First-principles data

| Compound | Symmetry | Theory | Result | measured |
|---|---|---|---|---|
| monoclinic ZrSnO4 | P2/c | HSE06 | theoretical minimum direct band gap 5.41 eV; theoretical band gap with SOC 5.25 eV | - |
| hexagonal lithium peroxide | - | PBE0 | theoretical minimum direct band gap 5.46 eV; crystallographic density D_x 2.38 g/cm3; formation energy ΔE_cp relative to the most competing phases -5 meV/atom | optical gap = 3.0 eV (powder, 295 K, UV/Vis diffuse reflectance), density = 2.297 g/cm³ |
| La(CN2)F | Cmcm | HSE06 | theoretical minimum direct band gap 3.95 eV | - |
| Ba4Pt3O9 | P1 | r²SCAN0 | theoretical minimum direct band gap 4.69 eV; crystallographic density D_x 8.49 g/cm3; formation energy ΔE_cp relative to the most competing phases -28 meV/atom | - |